DFT results

formula  space group  case  method  remark  result
Lu2ZrO5  P1  -  DFT-r2SCAN  -  net spin moment 0.0 μ_B/atom
AgSi23O48  P1  -  DFT-r2SCAN  -  average volume per atom 23 Å3/atom
Ca₂Ge₃O₈  C2/m, #12  -  DFT-HSE06  -  calculated E_g^dir 5.34 eV
Al₂W₃GeSi₃  C2, #5  -  DFT-r2SCAN  -  v_F (rms) 3.27 10⁵ m/s; plasma frequency along the a axis 2.34 eV; b-axis plasma energy ħω_p 2.30 eV; plasma frequency for light polarized along c 3.65 eV
ZrY₂O₅  C2/c, #15  -  an estimate of Ce³⁺'s light (PBEsol ΔSCF and a learned potential's force constants, scaled to measurement)  in a strongly distorted host  estimated Ce³⁺ 5d–4f photoluminescence (PL) energy 2.76 eV
Zr2BeAs  P21/m  (100) surface  DFT-r2SCAN  -  specific surface energy 1.9 J/m^2
YS₂H₂Cl  P2₁/m, #11  -  a fit to the RPA's screening (on r2SCAN's bands)  -  inverse range of the dielectric screening 1.27 Å⁻¹
low-temperature Ir₂LaSi₂  -  -  DFT-r2SCAN  -  mean energy for a set of vacant lattice sites 1.95 eV
Mn₃TaHf₂  Pbcm, #57  -  r2SCAN+rVV10  -  density ρ 11.82 g/cm³; energy relative to the most stable decomposition products 38 meV/atom; atomization energy per atom 5.47 eV atom⁻¹; density of states at the Fermi energy 0.64 per eV per atom
(112̄6)-oriented CaCrTiP₃O₁₂ surface  R3c, #161  -  r2SCAN+U  perhaps lowered by a distortion  specific surface energy 1.0 J/m^2
Lu2Cu2Sn  P4/mbm  (111) surface  DFT-r2SCAN  -  specific surface energy 1.3 J/m^2
(103)-oriented Ru₃Hf₅ surface  P4/mmm, #123  -  DFT-r2SCAN  -  WF 4.2 eV
InZr₂N MAX phase  -  interstitial H  DFT-r2SCAN  -  binding energy (BE) of one additional H atom -0.05 eV; lattice volume expansion due to a single hydrogen interstitial 1.3 Å^3; net spin moment change of the simulation cell after inserting one hydrogen atom 0.00 Bohr magnetons
potassium pentachloronitrosylruthenate(II)  Pnma, #62  -  r2SCAN+rVV10  -  net spin moment 0.0 μ_B/atom
ordered MgSn₀.₄₃₇₅Ge₀.₅Si₀.₀₆₂₅P₂  I4̄, #82  -  r2SCANh  -  average volume per atom 23 Å3/atom
Sn₄RhBa  Cmcm, #63  neutral Sn vacancy, at the Sn-rich extreme  DFT-r2SCAN  -  E_form 0.6 eV